Computed values

Be2BaAs2 [I4/mmm, tetragonal] was studied in GGA-PBE, where its formation enthalpy equals -0.63 eV per atom. FeSr2AsO6 [Fm-3m, cubic] was studied in r²SCAN, where its formation enthalpy equals -2.31 eV per atom. Within r2SCAN+rVV10, Ni7NbTe3 [Cmcm, orthorhombic] is found to have a formation enthalpy of -0.18 eV per atom. Within r2SCAN+U, TcNiBi2AcO9 [P2_1, monoclinic] is found to have a formation enthalpy of -1.89 eV per atom. Li3MnScO3F2 [P3m1] was studied in r2SCAN+U, where its formation enthalpy equals -2.93 eV per atom. C15 Ni2Sc was studied in r²SCAN, where its formation enthalpy equals -0.49 eV per atom. When it is measured, the formation enthalpy is -129 kJ/mol (give or take 0.024, by direct synthesis calorimetry). Within r²SCAN, BeCaC2 [Amm2, orthorhombic] is found to have a formation enthalpy of 0.01 eV per atom. Within r2SCAN+rVV10, BaN2 [I4/mmm, tetragonal] is found to have a formation enthalpy of -0.72 eV per atom. Experiment gives BaN2 (C2/c) a formation enthalpy of -41 kcal/mol, or -0.593 eV/atom (298 K). Os4Cu3CeO12 [Im-3, cubic] was studied in r2SCAN+U, where its formation enthalpy equals -1.33 eV per atom. Within r²SCAN, Sn2Ni2NbSc [P-4m2, tetragonal] is found to have a formation enthalpy of -0.54 eV per atom. Rb2Be3(CN2)4 [C2] was studied in r²SCAN, where its formation enthalpy equals -0.59 eV per atom. YHSe [P63/mmc] was studied in HSEsol, where its formation enthalpy equals -1.67 eV per atom. NiLi2Cs2O4 [P-1, triclinic] was studied in r2SCAN+rVV10, where its formation enthalpy equals -1.42 eV per atom. Li2BaGe [Pmmn] was studied in r²SCAN, where its formation enthalpy equals -0.47 eV per atom. shandite-type Tl2Pd3S2 was studied in r²SCAN, where its formation enthalpy equals -0.42 eV per atom. Fe2CaNa2O5 [C2, monoclinic] was studied in r2SCAN+U, where its formation enthalpy equals -2.04 eV per atom. Within r²SCAN, Fe2BaP4 [I4/mmm, tetragonal] is found to have a formation enthalpy of -0.57 eV per atom. Within GGA-PBE, ThGeO4 [I41/amd] (no spin) is found to have a formation enthalpy of -2.77 eV per atom. Within r2SCANh, HgSO4 [C2/c] is found to have a formation enthalpy of -1.10 eV per atom. In the lab, HgSO4 (orthorhombic, Pmn21) shows a formation enthalpy of -704.2 kJ/mol (298 K). Within r2SCAN+rVV10, TiTl2F6 [P-3m1, trigonal] is found to have a formation enthalpy of -3.02 eV per atom. Within GGA-PBE, AlEr2Si2 [Immm, orthorhombic] is found to have a formation enthalpy of -0.71 eV per atom. Within r2SCAN+U, Mn5Cs8F24 [P4/mmm, tetragonal] is found to have a formation enthalpy of -2.97 eV per atom. Al(CO3)(OH) [P2_1, monoclinic] was studied in HSE, where its formation enthalpy equals -1.91 eV per atom. Li4GeS4 [P-1] was studied in r²SCAN, where its formation enthalpy equals -1.16 eV per atom.